DFT results

Ga3AlP2Sb2 [Cmm2] by r²SCAN50 => calculated energy band gap 2.90 eV
Ag2CdSiS4 [Pmn21] by r²SCAN+D3(BJ)+SOC => calculated energy band gap 1.56 eV [measured: band gap = 2.56 eV (powder, diffuse reflectance)]
RuSn [No. 221] by r²SCAN-L => calculated energy band gap 0.00 eV
Au6ZnCu2 [No. 2] by r2SCAN meta-GGA => calculated energy band gap 0.00 eV
FeRh2In [No. 225] by DFT (PBEsol) => calculated energy band gap 0.00 eV
SrLaAgSSe2 [Cmcm] by HISS+SOC => calculated energy band gap 2.60 eV
MgAs2 [No. 33] by RS-DDH => calculated energy band gap 1.79 eV
TiV3Ru4 [No. 123] by HSEsol => calculated energy band gap 0.00 eV
Li3NbO4 [No. 139], biaxial ε∥ = -1.5%, (110) plane by vdW-DF2 => calculated energy band gap 1.04 eV
GaVO4 [No. 82] by BLYP => calculated energy band gap 2.91 eV
Y2ScGaN4 [No. 47] by WC => calculated energy band gap 0.42 eV
Rb3TlCl4 [No. 139] by PBEsol+D3(BJ) => calculated energy band gap 3.76 eV
AgCu2SbTe4 [No. 121], biaxial ε∥ = -1.5%, (110) plane by r²SCAN+D3(BJ) => calculated energy band gap 0.00 eV
LiSr2AgO4 [No. 123], uniaxial strain ε = +1.5% along [001] by HSEsol => calculated energy band gap 2.43 eV
CdZn2S3 [P31m] by HSE06 hybrid DFT => calculated energy band gap 2.82 eV
TaNb2W3 [No. 123] by HISS+SOC => calculated energy band gap 0.00 eV
LaNiPdAs2 [No. 119], (110) plane strained biaxially by +1.5%, remaining dimensions unchanged by HSE06 hybrid DFT => calculated energy band gap 0.00 eV
AlB2N3 [No. 119], pressure: 6 GPa by mBJ => calculated energy band gap 4.76 eV
Cs4SiGeS6 [No. 8], pressure: 4 GPa by DD-r²SCANH => calculated energy band gap 4.80 eV
CaMgPH [R-3m], +2% biaxial strain in the (11-20) plane, other dimensions held by HSE06 hybrid DFT => calculated energy band gap 2.10 eV
Ta6CSb [R-3] by HISS+SOC => calculated energy band gap 0.00 eV
K2PbSe2O8 [No. 166], biaxial ε∥ = -0.8%, (11-20) plane by r2SCAN meta-GGA => calculated energy band gap 4.30 eV
RbKAu2SeS [No. 38], biaxial ε∥ = +0.5%, (001) plane by r2SCAN meta-GGA => calculated energy band gap 2.26 eV
delafossite PtCoO2, pressure: 10 GPa by HSE06 hybrid DFT => calculated energy band gap 0.00 eV [measured: PtCoO2 (delafossite 3R, R-3m) at ambient pressure: band gap = 0 eV (metallic, no gap)]